{"compound": "orthorhombic Sr2SiO4", "space_group": "Fddd", "method": "DFT (PBEsol)", "minimum optical phonon frequency ω_min at the Γ point (imaginary modes negative) [cm⁻¹]": 67.40, "ε_∞ (isotropic average)": 3.131, "long-wavelength index of refraction (isotropic average)": 1.769, "experiment": "Sr2SiO4 (P21/c): refractive index 1.727 (at 656 nm, middle principal value, dispersion immersion method)"}
{"compound": "2H-SnS2", "space_group": "P-3m1", "method": "B1WC", "computed minimum direct energy gap [eV]": 2.814, "experiment": "smallest direct gap 2.88 eV (CdI2 type, single crystal, forbidden direct transitions, optical absorption)"}
{"compound": "monoclinic GaB2AlN3As", "space_group": "Pm", "method": "HSE06 hybrid DFT", "computed E_gap [eV]": 0.90}
{"compound": "LiLuC", "space_group": "F-43m", "method": "DFT-LDA", "conduction-band effective mass [m_e]": 0.84}
{"compound": "TiCo2In", "space_group": "Fm-3m", "method": "PBEsol+SOC", "electronic density of states near the Fermi level (within about 0.2 eV) [states/eV per atom]": 0.467, "largest local magnetic moment (spin contribution) [μB]": 0.655, "largest single-atom μ_orb (magnitude) [μB]": 0.025}
{"compound": "orthorhombic Mg2Cd3O5", "space_group": "Imm2", "method": "rev-vdW-DF2", "E_form [eV/atom]": -1.79}
{"compound": "orthorhombic TaNbAsP", "space_group": "Pmm2", "method": "HSE12s", "atomic volume [Å3/atom]": 16.4}
{"compound": "monoclinic Ca4MgZnO6", "space_group": "C2/m", "method": "DFT (PBEsol)", "modulus of rigidity (Hill average) [GPa]": 65.52, "Young's modulus (Voigt–Reuss–Hill average) [GPa]": 168.1, "frequency of the highest optical mode at Γ in the computed cell [cm⁻¹]": 529.9, "ΔH_mix relative to Ca2ZnO3 (P-3m1) and Ca2MgO3 (P-3m1) [meV atom⁻¹]": 0.045, "Poisson's ratio (Hill)": 0.283, "longitudinal sound speed in the polycrystalline material [km s⁻¹]": 7.397}
{"compound": "rhombohedral Zn5S3Se2", "space_group": "R-3m", "method": "r2SCAN meta-GGA", "atomic volume [Å3/atom]": 17.2}
{"compound": "rhombohedral Ba2AgP", "space_group": "R3m", "method": "WC", "conduction-band effective mass [m_e]": 0.33}
{"compound": "orthorhombic Ag2HfSe3", "space_group": "Imm2", "method": "rev-vdW-DF2", "atomic volume [Å3/atom]": 27.8}
{"compound": "CoInSb", "space_group": "F-43m", "method": "HISS", "computed E_gap [eV]": 0.00}